DFT results

tetradymite-type Sb2Te2Se (space group R-3m) / rVV10 / volume per atom: 32.6 A^3/atom; vs experimental value: volume = 30.32 Å³/atom (302 K, diffraction)
Li3Al2 (space group R-3m) / r²SCAN / volume per atom: 16.2 A^3/atom
tin selenohypodiphosphate (Sn2P2Se6) (space group P2_1/c) / BLYP (remark: it relaxed far from the starting structure) / volume per atom: 32.0 A^3/atom; vs experimental value: volume = 25.23 Å³/atom (diffraction)
chalcopyrite-type ZGP / vdW-DF3-opt2 / volume per atom: 20.1 A^3/atom; vs experimental value: volume = 20.05 Å³/atom (diffraction)
K3Nb2AsSe11 (space group Cc) / PBEsol / volume per atom: 27.2 A^3/atom; vs experimental value: volume = 27.76 Å³/atom (diffraction)
Cu3SbSe3 (space group Pnma) / r2SCAN-L / volume per atom: 21.1 A^3/atom; vs experimental value: volume = 20.70 Å³/atom (diffraction)
YAu3 (space group Pmmn) / r2SCAN+D3 / volume per atom: 19.4 A^3/atom
Re4Si7 (space group Cm) / PBEsol / volume per atom: 13.6 A^3/atom
Rb2CuVS4 (space group Fddd) / optB88-vdW / volume per atom: 26.2 A^3/atom; vs experimental value: volume = 26.55 Å³/atom (293 K, diffraction)
NaCaB5O6(OH)6·5H2O (space group P-1) / revPBE / volume per atom: 9.6 A^3/atom; vs experimental value: volume = 8.61 Å³/atom (diffraction)
In2BP3O12 (space group P6_3/m) / r2SCAN+rVV10 / volume per atom: 12.4 A^3/atom; vs experimental value: volume = 12.42 Å³/atom (293 K, diffraction)
rock-salt NbC (space group Fm-3m) / BLYP / volume per atom: 11.7 A^3/atom; vs experimental value: volume = 11.16 Å³/atom (diffraction)
dithallium tritelluride (Tl2Te3) (space group Cc) / vdW-DF3-opt2 / volume per atom: 34.6 A^3/atom; vs experimental value: volume = 32.91 Å³/atom (diffraction)
rutile chromium dioxide (space group P4_2/mnm) / BLYP / volume per atom: 9.9 A^3/atom; vs experimental value: volume = 9.50 Å³/atom (diffraction)
iridium diselenide (IrSe2) (space group Pnma) / revPBE / volume per atom: 20.6 A^3/atom; vs experimental value: volume = 19.35 Å³/atom (diffraction)
tetrapotassium hexaniobate (K4Nb6O17) (space group Pna2_1) / PBE0 / volume per atom: 15.6 A^3/atom; vs experimental value: volume = 15.55 Å³/atom (diffraction)